Calculated properties

According to DFT-PBEsol, Pt₂Zn₂Ga (P-3m1, No. 164) has a resistivity ρ at 300 K of 13 uOhm cm.
According to DFT-PBEsol, HfNbCSn (P-6m2, No. 187) has a resistivity ρ at 300 K of 33 uOhm cm.
According to DFT-r2SCAN, ZrNi₂P₂ (P-3m1, No. 164) has a resistivity ρ at 300 K of 19 uOhm cm.
According to DFT-r2SCAN, CaYCuZn (F-43m, No. 216) has a resistivity ρ at 300 K of 24 uOhm cm.
According to DFT-PBEsol, RuIr₂ (Cmcm, No. 63) (at the lattice parameters of RuCu₂) has a resistivity ρ at 300 K of 5 uOhm cm.
At the DFT-PBEsol level, SrLaAg2P2 (P-3m1) shows a resistivity ρ at 300 K of 58 uOhm cm.
At the DFT-PBEsol level, Ti₃MoC₄ (R-3m, No. 166) shows a resistivity ρ at 300 K of 37 uOhm cm.
According to DFT-r2SCAN, Ti4Ru3Ag (Pmmm) has a resistivity ρ at 300 K of 26 uOhm cm.
According to DFT-PBEsol, Al (Fm-3m) has a resistivity ρ at 300 K of 2 uOhm cm. As measured, it has a resistivity of 2.65 μΩ cm (polycrystal, 293 K, handbook value).
According to DFT-r2SCAN, RhPtZnGa (Pmmm, No. 47) has a resistivity ρ at 300 K of 8 uOhm cm.
According to DFT-PBEsol, Sc₆Al₂NO (Fm-3m, No. 225) has a resistivity ρ at 300 K of 24 uOhm cm.
At the DFT-r2SCAN level, HfVB2 (Amm2) shows a resistivity ρ at 300 K of 16 uOhm cm.
At the DFT-PBEsol level, Sr₂MgAu (Amm2, No. 38) shows a resistivity ρ at 300 K of 25 uOhm cm.
According to DFT-r2SCAN, IrCuAl₂ (P-6m2, No. 187) (at the lattice parameters of NiCuAl₂) has a resistivity ρ at 300 K of 12 uOhm cm.
At the DFT-PBEsol level, Sc₂C (discandium carbide) (Pnnm, No. 58) (remark: doubtful) shows a resistivity ρ at 300 K of 162 uOhm cm.
According to DFT-PBEsol, TaNbZn₂ (P4/mmm, No. 123) has a resistivity ρ at 300 K of 12 uOhm cm.